| compound | symmetry | case | experiment | method | remark | result |
|---|---|---|---|---|---|---|
| (100)-oriented MnCoSn4 surface | I422 | 9.6-Å-thick slab | - | r2SCAN | - | magnetic moment 0.77 Bohr magnetons per atom |
| 2H-WTe2 | P63/mmc | Pb substituting for W, 1 in 8 | - | TASK | doubtful: the moment doesn't fit the electron count, so bands are partly filled on this k-mesh | total spin moment m_s of the cell 1.869 μ_B; max. atomic spin moment m_s 0.545 μ_B |
| tetragonal PbTiO3 | P4mm | Te substituting for Pb, 1 in 8 | - | MGGAC | - | total spin moment m_s of the cell 2.004 μ_B; max. atomic spin moment m_s 0.267 μ_B |
| Ru2Co3NiAl6 | Pmmm | neutral nickel-on-ruthenium antisite, vs. pure elements, 24 atoms/cell | - | optB88-vdW | doubtful: it includes the strain energy of another functional's geometry | E_form -0.02 eV |
| (11-20)-oriented TiSiC2 surface | P3m1 | 4.9-Å-thick slab | - | r2SCAN | - | E_vac − E_VBM 4.29 eV |
| (010)-oriented CaLa2ZrO6 surface | P2_1/c | 6.0-Å-thick slab | - | r2SCAN+D3(BJ)-ATM | - | E_vac − E_CBM 1.72 eV |
| BaScAgS2Se | Cmcm | - | - | r2SCAN | - | electron band mass 0.95 m_e |
| W3MoRu12 | Pmm2 | neutral W vacancy (site 3 of 3), 32-atom cell, from the pure elements | - | r2SCAN | - | E_form 3.32 eV |
| In2Al3P5 | C2 | - | - | PBEsol | - | E_form -0.43 eV/atom |
| (010)-oriented CsKZnSn surface | Ama2 | 12.3-Å-thick slab | - | LDA | - | work function 2.47 eV |
| chalcopyrite AgInSe2 | - | lutetium replacing silver, site fraction 1/8 | - | HSE06 | doubtful: it includes the strain energy of another functional's geometry | energy of substitution -0.84 eV |
| V2CuNi5 | Cmmm | - | - | r2SCAN | - | cell volume per atom 11.0 Å^3/atom |
| NaMgAsO4 | I-4 | molybdenum replacing arsenic, site fraction 1/5 | - | LDA | - | total spin moment m_s of the cell 0.926 μ_B; max. atomic spin moment m_s 0.749 μ_B |
| (100)-oriented ZrPd2Cu surface | I4/mmm | 5.9-Å-thick slab | - | HSE06 | - | calculated energy gap 0.00 eV |
| chalcopyrite-type CuPN2 | - | scandium replacing copper, site fraction 1/8 | - | DD-r2SCANH | doubtful: the moment doesn't fit the electron count, so bands are partly filled on this k-mesh | calculated largest energy gap near the Fermi level 2.419 eV; calculated E_LUMO − E_HOMO 0.000 eV; total spin moment m_s of the cell 1.738 μ_B; max. atomic spin moment m_s 0.708 μ_B |
| La4Ag6CuNi | Fmm2 | - | - | r2SCAN | - | crystal density 7.758 g/cc; mean NN distance 2.784 angstrom; unit-cell edge length a 7.549 angstrom; lattice parameter b 9.452 angstrom; c-axis lattice parameter 15.90 angstrom; average distance from Cu to its 3 nearest neighbors 2.628 angstrom |
| NaAuC2 | P4/mmm | - | - | PBEsol | - | G_Hill 25.63 GPa; Hill-averaged Young's modulus 66.00 GPa; second-order elastic constant C11 39.14 GPa; second-order elastic constant C12 14.72 GPa; second-order elastic constant C13 4.68 GPa; second-order elastic constant C33 571.0 GPa |
| (100)-oriented Ag2TeI4 surface | I4/m | 12.0-Å-thick slab | - | N12-SX | - | calculated minimum vertical band gap 1.896 eV |
| CoAl2 | P4/mmm | - | - | LDA | - | N(E) within ~0.4 eV of E_F 0.440 states/eV per atom |
| MgZn7S5Se3 | Cm | neutral Zn vacancy (site 5 of 7), 32-atom cell, from the pure elements | - | MACE-MPA-0 (machine-learned potential) | - | E_form 3.26 eV |
| SrCaNI | P-6m2 | neutral vacant iodine site (next to 6 Sr), supercell size: 32 atoms | - | r2SCAN | - | calculated largest energy gap near the Fermi level 0.884 eV; calculated E_LUMO − E_HOMO 0.102 eV |
| phi-Mn3Al10 | - | iron replacing manganese, site fraction 1/6 | - | PET-OMat-S (machine-learned potential) | - | energy of substitution -0.13 eV |
| NbNi8 | - | (100) slab, ≈11-Å-thick layer, film plane {110} in the underlying cubic frame, outermost Ni exchanged for Co | - | LDA | - | work function 4.42 eV |
| (11-20)-oriented InAl2NAs2 surface | P3m1 | 5.8-Å-thick slab | - | r2SCAN | - | surface energy per unit area 0.84 J m-2 |
| TaRh3 | - | (111) slab, about 11 Å thick, with cobalt in place of the outermost rhodium | - | HSE06 | - | work function 4.46 eV |
| (100)-oriented PtAl3 surface | Pnma | 13.7-Å-thick slab | - | LDA | - | work function 4.52 eV |
| La2Rh3Zn | P63/mmc | - | - | PET-OMat-S (machine-learned potential) | - | second-order elastic constant C44 0.87 GPa; ν (Hill average) 0.435 |
| Ti6CO2 | Pnnm | (001) surface, 8.9 Å film | - | PBEsol+DMFT | - | maximum dynamically screened moment of a d shell in the paramagnetic state 0.232 μ_B; highest instantaneous on-site magnetic moment of the d electrons 1.597 μ_B; effective mass enhancement 1.247 |
| Mg3Ir2RhIn3 | P-62m | neutral indium-on-iridium antisite, vs. pure elements, 27 atoms/cell | - | PBEsol | doubtful | E_form 0.52 eV |
| Rb2CuCl2Br2 | P2_1/c | silver replacing copper, site fraction 1/4 | undoped Rb2CuCl2Br2 (Cmce): optical gap 1.88 eV (powder, called the band gap by the source) | HSE06 | - | calculated largest energy gap near the Fermi level 2.881 eV |
| Dion–Jacobson layered perovskite CsBiNb2O7 | - | - | a = 11.38, b = 5.423, c = 5.495 Å (295 K, powder neutron diffraction, on the paper's own axes) | r2SCAN | - | unit-cell edge length a 11.54 angstrom; lattice parameter b 5.418 angstrom; c-axis lattice parameter 5.495 angstrom |
| MgLaSc2Pd4 | R-3m | Ta substituting for Sc, 1 in 8 | - | r2SCAN | - | unit-cell edge length a 4.543 angstrom; c-axis lattice parameter 26.55 angstrom; mean distance between the dopant and its 7 nearest neighbours 2.682 angstrom; relative change in mean atomic volume -0.221 % |